According to DFT-PBEsol, a nanosheet of CoCrS<sub>2</sub>Br<sub>2</sub> (uniaxial ε = +2% along the shortest lattice translation) (remark: doubtful: the gap is so narrow that the bands may be crossed or inverted) has a calculated energy band gap of 0.13 eV.
According to hybrid DFT (HSE06), orthorhombic Ag<sub>2</sub>UO<sub>4</sub> (space group #65) has a calculated energy band gap of 2.43 eV.
According to vdW-DF-C09, CaPtO3 (space group P63/mmc) has a calculated energy band gap of 1.45 eV.
According to rVV10, monoclinic C<sub>5</sub>H<sub>10</sub>N<sub>2</sub>Te<sub>2</sub> (space group #15) (under an applied pressure of 4 GPa) has a calculated energy band gap of 0.99 eV.
At the DFT (r2SCAN) level, cubic CrPt<sub>6</sub>Cu (space group #225) shows a calculated energy band gap of 0.00 eV.
At the hybrid DFT (HSE06) level, orthorhombic NaCuZrS<sub>3</sub> (space group #63) shows a calculated energy band gap of 1.42 eV. Experiment gives it a band gap of 1.4 eV (powder, diffuse reflectance).
At the hybrid DFT (HSE06) level, CsNiF3 (space group Pm-3m) (remark: not the ground state) shows a calculated energy band gap of 5.29 eV.
According to B3LYP, trigonal Al<sub>3</sub>NP<sub>2</sub> (space group #156) (fixed Ga<sub>3</sub>NP<sub>2</sub> cell) has a calculated energy band gap of 1.56 eV.
According to hybrid DFT (HSE06), monoclinic Ag<sub>2</sub>AuSb<sub>4</sub> (space group #12) (+0.5% equibiaxial strain in (001)) has a calculated energy band gap of 0.00 eV.
At the hybrid DFT (HSE06) level, rhombohedral In<sub>4</sub>Al<sub>3</sub>P<sub>4</sub>Sb<sub>3</sub> (space group #160) shows a calculated energy band gap of 0.28 eV.
According to hybrid DFT (HSE06), rhombohedral BaSrScSbO<sub>6</sub> (space group #146) (fixed BaSrScBiO<sub>6</sub> cell) has a calculated energy band gap of 5.08 eV.
According to hybrid DFT (HSE06), fergusonite yttrium niobate (space group #15) (strained +3.38% in shear between [100] and [010]) has a calculated energy band gap of 5.30 eV. In the lab, unstrained YNbO4 (monoclinic fergusonite, C2/c) shows a band gap of 4.55 eV (powder, UV-vis diffuse reflectance).
According to HSE03, Bi (space group Pnma) has a calculated energy band gap of 0.00 eV. When Bi (phase not stated) is measured, the band gap is 0.8 eV (monolayer, planar honeycomb bonded to SiC(0001), topologically nontrivial gap).
At the B3PW91 level, geikielite (magnesium titanate) ([0001] axis strained uniaxially by -3%) shows a calculated energy band gap of 5.58 eV. When unstrained MgTiO3 (R-3) is measured, the band gap is 3.7 eV (298 K).
At the DFT (r2SCAN) level, zinc-blende aluminum nitride shows a calculated energy band gap of 3.94 eV. As measured, it has a band gap of 5.34 eV (zincblende).
At the hybrid DFT (HSE06) level, monoclinic ordered Cu<sub>2</sub>ZnSi<sub>0.5</sub>Ge<sub>0.5</sub>S<sub>4</sub> (space group #5) ([010] axis strained uniaxially by +2%) shows a calculated energy band gap of 2.34 eV.
At the HSEsol level, MnPbF6 (space group P-1) (on the lattice of MnSnF6) shows a calculated energy band gap of 4.11 eV.
At the optB88-vdW level, chalcopyrite AuInTe<sub>2</sub> shows a calculated energy band gap of 0.00 eV.
At the r2SCAN-L level, tetragonal Na<sub>2</sub>AlBSe<sub>4</sub> (space group #82) shows a calculated energy band gap of 3.12 eV.
According to TASK, tetragonal perovskite strontium zirconate has a calculated energy band gap of 4.91 eV.
At the hybrid DFT (HSE06) level, LiZrPdAl (space group P42/mmc) shows a calculated energy band gap of 0.00 eV.
At the hybrid DFT (HSE06) level, rhombohedral AlB<sub>3</sub>As<sub>4</sub> (space group #160) (fixed AlB<sub>3</sub>P<sub>4</sub> cell) shows a calculated energy band gap of 0.00 eV.
At the DFT-PBEsol level, rhombohedral Rh<sub>2</sub>CoPtAl<sub>4</sub> (space group #166) shows a calculated energy band gap of 0.00 eV.
According to hybrid DFT (HSE06), NbZrVS6 (space group P3m1) has a calculated energy band gap of 0.00 eV.